Calculated properties

1. CrCoPt2 (P4/mmm, tetragonal): HSE06 (remark: doubtful: the cell isn't fully relaxed) volume 14.3 Å^3/atom [observed: volume = 13.66 Å³/atom (diffraction)]
2. C-type lutetium pyrosilicate: r2SCAN+D3(BJ)-ATM volume 12.5 Å^3/atom [observed: volume = 12.51 Å³/atom (293 K, diffraction)]
3. α-cristobalite silica, -1% biaxial strain in the (110) plane: non-SCC DFTB (tight binding) volume 13.3 Å^3/atom [observed: unstrained SiO2 (P41212): volume = 14.35 Å³/atom (diffraction)]
4. In2Al3P2As3 (R3m): GFN1-xTB (tight binding) volume 23.4 Å^3/atom
5. CaMg3Rh4N4 (I4/mmm, tetragonal): r2SCAN volume 13.2 Å^3/atom
6. In5GaAs2Sb4 (C2, monoclinic): r2SCAN volume 31.8 Å^3/atom
7. ZrTiCu (P4/nmm, tetragonal): r2SCAN volume 17.1 Å^3/atom
8. MgSnPSb (I212121): r2SCAN volume 29.4 Å^3/atom
9. TiTaAlC (P-6m2, hexagonal): MACE-MPA-0 (machine-learned potential) volume 14.1 Å^3/atom
10. NbAu (P4/mmm): HISS volume 17.2 Å^3/atom
11. TaWS3Te (P3m1): r2SCAN+D3(BJ) volume 20.3 Å^3/atom
12. SrMgCuGa (R3m, rhombohedral): rVV10 volume 24.8 Å^3/atom
13. zinc-blende aluminum phosphide (F-43m, cubic), +1% biaxial strain in the (110) plane: GFN1-xTB (tight binding) volume 21.8 Å^3/atom
14. 2H-tungsten diselenide: GFN1-xTB (tight binding) (remark: doubtful: it relaxed to a cell whose proportions differ from the given one's by over 8%) volume 18.8 Å^3/atom [observed: volume = 20.26 Å³/atom (diffraction)]
15. GeSi8C (R3m, rhombohedral), +0.5% biaxial strain in the (10-10) plane: PET-OMat-S (machine-learned potential) volume 18.8 Å^3/atom
16. SnPb5S6 (P-31m): PET-OMat-S (machine-learned potential) volume 27.1 Å^3/atom
17. ilmenite-type zinc metagermanate, -1.5% biaxial strain in the (11-20) plane: PBEsol volume 9.7 Å^3/atom
18. Zr4CN (Cmmm, orthorhombic), +1% biaxial strain in the (010) plane: HSEsol volume 16.4 Å^3/atom
19. Mg3Te2S (Cc, monoclinic), at 1.5 GPa: r2SCAN volume 28.6 Å^3/atom
20. Ta4GeSiN2 (P-6m2, hexagonal): PBEsol volume 13.5 Å^3/atom
21. IrWO5 (Amm2): MACE-MPA-0 (machine-learned potential) volume 13.7 Å^3/atom
22. Gd3GaO (Pm-3m, cubic): r2SCAN (remark: not the ground state) volume 21.6 Å^3/atom
23. LaInO3 (lanthanum indate) (P63/mmc, hexagonal), at 16 GPa: PBEsol volume 14.1 Å^3/atom [observed: LaInO3 (Pnma) at ambient pressure: volume = 13.97 Å³/atom (295 K, diffraction)]
24. cubic boron phosphide: r2SCAN volume 11.6 Å^3/atom [observed: volume = 11.68 Å³/atom (diffraction)]